DFT results

We ran DD-r²SCANH on Ag_Cu (site 2 of 2) in Cu2SnCl6 (space group R3) (sublattice concentration 1/8) (remark: doubtful) and found that its calculated largest eigenvalue gap in the neighborhood of the Fermi level is 2.878 eV. We ran GAM on N_i^{0} in Li4Ca3Si2N6 (space group C2/m) (calculated in a cell of 30 atoms) (remark: doubtful) and found that its calculated largest eigenvalue gap in the neighborhood of the Fermi level is 1.026 eV. We ran HSE12s on V_H^{0} (site 1 of 2) in CaH4SeO6 (space group C2/c) (calculated in a cell of 24 atoms) and found that its calculated largest eigenvalue gap in the neighborhood of the Fermi level is 4.352 eV, its calculated E_gap (HOMO-LUMO) is 4.352 eV, its total spin magnetic moment of the cell is 1 μB and its max. atomic spin moment m_s is 0.776 μB. When Mg2CdZn2O5 (space group Imm2) is calculated with SG4, the calculated largest eigenvalue gap in the neighborhood of the Fermi level is 0.989 eV and the calculated E_gap (HOMO-LUMO) is 0.989 eV. We ran r²SCAN+rVV10 on Ga5Al3N7P (space group Cm) and found that its calculated largest eigenvalue gap in the neighborhood of the Fermi level is 0.381 eV and its calculated E_gap (HOMO-LUMO) is 0.381 eV. We ran SCAN+rVV10 on PdNiF6 (space group R-3) and found that its calculated largest eigenvalue gap in the neighborhood of the Fermi level is 1.631 eV and its calculated E_gap (HOMO-LUMO) is 1.631 eV. When Ir_P in Ag3PS4 (space group Pmn21) (sublattice concentration 1/4) is calculated with OFR2, the calculated largest eigenvalue gap in the neighborhood of the Fermi level is 0.565 eV and the calculated E_gap (HOMO-LUMO) is 0.565 eV. As measured, undoped Ag3PS4 (Pmn21) has an optical gap of 2.43 eV (at room temperature, by diffuse reflectance). When 2H-WSe2 is calculated with GFN1-xTB (tight binding), the calculated largest eigenvalue gap in the neighborhood of the Fermi level is 1.349 eV and the calculated E_gap (HOMO-LUMO) is 1.349 eV. As measured, WSe2 (P63/mmc) has a band gap of 1.2 eV (n-type).